Compound	Space group	Theory	Atomic volume [Å³ per atom]	experiment
LaY4	I4/m, No. 87	DFT-r2SCAN	34	-
Fr2PaAt6	Fm-3m, No. 225	r2SCAN+rVV10	50	-
spinel MgIn2O4	-	DFT-r2SCAN	13	-
Sr6PS2Br3	C2/m, No. 12	r2SCAN+rVV10	29	-
Y3Fe2Co7	R-3m	DFT-r2SCAN	15	-
TeBr4	C2/c, No. 15	r2SCAN+rVV10	33	-
La2Pt3AuZn4	P-4m2, No. 115	DFT-r2SCAN	20	-
GaC5NH5I3	P-1, No. 2	r2SCAN+rVV10	18	volume = 18.78 Å³/atom (123 K, diffraction)
Cd6PdO8	Fm-3m, No. 225	DFT-r2SCAN	13	-
Li2NpPuF8	I-4, No. 82	r2SCAN+U	13	-
Rb3Ag2NpBr9	P-3m1, No. 164	r2SCAN+rVV10	34	-
Ca2La2CuTi3O12	P4/mmm, No. 123	r2SCAN+U	12	-
Na2AgInF6	R3, No. 146	DFT-r2SCAN	15	-
δ-K3AlF6	-	DFT-r2SCAN	16	-
NaSr2IrO6	P21/c	DFT-r2SCAN	13	-
Ag2Ni2O5	Fmmm, No. 69	r2SCAN+U	11	-